DFT results

compound	space group	system	functional	remark	result	measured
tetragonal LiO	P42/mmc, no. 131	-	PET-OMAD-S (machine-learned potential)	-	lowest optical phonon frequency at Γ (imaginary shown as negative) -852.5 cm⁻¹	-
trigonal Zn3SiSe	P3m1, no. 156	-	MACE-MPA-0 (machine-learned potential)	-	V/N 21.5 A^3/atom	-
rhombohedral Ga3InO6	R3, no. 146	-	SevenNet-l3i5 (machine-learned potential)	-	ΔEf -1.73 eV atom⁻¹	-
cinnabar-type HgSe	-	-	PBE0@PBE	-	computed E_gap 2.24 eV	HgSe (F-43m): band gap = 0.0 eV (zero-gap material)
WSe2	-	sheet, on the lattice of WS2	PBEsol	-	ionization energy 5.03 eV	-
rhombohedral Sn2Si3Ge5	R3m, no. 160	+6.75% shear strain between [010] and [001]	PBEsol	-	E_strained − E_unstrained 13.89 meV atom⁻¹; τ_shear 2.693 GPa	-
trigonal CdZn3S2Se2	P3m1, no. 156	-	PBE+D3	-	orientationally averaged effective hole mass (harmonic average) 0.353 mₑ	-
tetragonal Cs2Ge2Cl3I3	P-4m2, no. 115	-	PBE	without LO-TO splitting	ω_max(Γ) 154 cm⁻¹	-
tetragonal NaLaSn2O6	I-42m, no. 121	-	HSE06@PBE	-	computed E_gap 3.66 eV	-
PbFCl-type SrFCl	-	-	vdW-DF2	without LO-TO splitting	ω_max(Γ) 305 cm⁻¹	-
orthorhombic CrFeAl12	Amm2, no. 38	-	PBE	-	computed band gap on the k-point mesh, which may exceed the true gap (0 if below 0.1 eV) 0.00 eV	-
VSe2	-	sheet, +2% biaxial strain in its plane	PBE	-	maximum local spin moment 1.029 Bohr magnetons; E_strained − E_unstrained 8.343 meV atom⁻¹; mean in-plane stress (σxx + σyy)/2 (negative in compression) 2.045 N/m	-
trigonal Cd2Zn2Se2TeS	P3m1, no. 156	-	PET-MAD-S 1.6 (machine-learned potential)	-	V/N 26.2 A^3/atom	-
GeS	-	nanosheet, +1.5% biaxial strain in its plane	SevenNet-0 (machine-learned potential)	-	lowest optical phonon frequency at Γ (imaginary shown as negative) 58.76 cm⁻¹	-
Cs2Tl2Br3Cl3	Fmm2	+1.6% uniaxial strain along [010], other dimensions held	PBEsol	doubtful	orientationally averaged effective hole mass (harmonic average) 0.532 mₑ	-
rhombohedral TiCr3O6	R3, no. 146	-	PBEsol	-	V/N 9.5 A^3/atom	-
MoW3Se8	-	nanosheet, +1% biaxial strain in its plane	r²SCAN	-	ionization energy 5.44 eV	-
orthorhombic PbRu3O8	Cmmm, no. 65	-1.5% biaxial strain in the (001) plane	SevenNet-0 (machine-learned potential)	-	V/N 11.6 A^3/atom	-
cubic Yb	Fm-3m, no. 225	-	PBEsol	-	G_Hill 10.45 GPa; E_VRH 26.05 GPa; second-order elastic constant C11 21.69 GPa; second-order elastic constant C12 14.82 GPa; second-order elastic constant C44 21.05 GPa	shear modulus = 9.9 GPa (CRC handbook value), Young's modulus = 23.9 GPa (fcc, 298 K), C11 = 18.6 GPa (single crystal), C12 = 10.4 GPa (single crystal), C44 = 17.7 GPa (single crystal)
rhombohedral GeSe	-	-	rSCAN	doubtful: it relaxed to a cell whose proportions differ from the given one's by over 8%; without LO-TO splitting	ω_max(Γ) 190 cm⁻¹	GeSe (gamma, hexagonal layered, P63mc): highest zone-centre phonon = 269 cm⁻¹ (Raman spectroscopy)
L12 TiCo3	Pm-3m, no. 221	at 8 GPa	MEAM (force field)	-	V/N 11.3 A^3/atom	TiCo3 (Pm-3m) at ambient pressure: volume = 11.38 Å³/atom (diffraction)
tetragonal Ag2PbSnSe4	I-4, no. 82	-	HSE06@PBE	-	computed E_gap 1.11 eV	-
GaAlO3	R3m	+2% biaxial strain in the (0001) plane	PBEsol	-	V/N 10.0 A^3/atom	-
hexagonal La2O3	P-3m1	-2% uniaxial strain along [0001]	PBE	-	avg. transverse strain εT 0.510 %	-
monoclinic SnHgS2	Pm, no. 6	-	LDA	-	ΔEf -0.61 eV atom⁻¹	-
cadmoselite (CdSe)	-	-	PBE	-	computed minimum direct energy gap 0.535 eV	band gap = 1.7 eV (bulk)
rhombohedral HgZnSeTe	R3m, no. 160	-3% biaxial strain in the (10-10) plane	r²SCAN	-	V/N 28.1 A^3/atom	-
tetragonal Li2TaSbO6	P4/m, no. 83	-	PET-OMAD-S (machine-learned potential)	-	V/N 11.3 A^3/atom	-
GaAl5Sb6	Pm	+3.38% shear strain between [010] and [100]	PBEsol	-	nearest-neighbor distance averaged over all atoms 2.654 Å; minimum distance from Sb to its nearest neighbors 2.646 Å; longest center-to-vertex distance in the Sb coordination polyhedron 2.686 Å	-
orthorhombic ZrHf2TiSe8	C222, no. 21	-	MACE-MPA-0 (machine-learned potential)	-	ΔEf -1.11 eV atom⁻¹	-
monoclinic MgZnO2	C2/m, no. 12	-	LDA	-	mass density 4.214 g/cc; nearest-neighbor distance averaged over all atoms 1.922 Å; a 9.972 Å; unit-cell edge length b 7.745 Å; lattice constant c 6.434 Å; angle between the a and c axes of the conventional cell 129.5 degrees	-
orthorhombic Ca2InGe	Fmmm, no. 69	-	SevenNet-l3i5 (machine-learned potential)	-	V/N 26.2 A^3/atom	-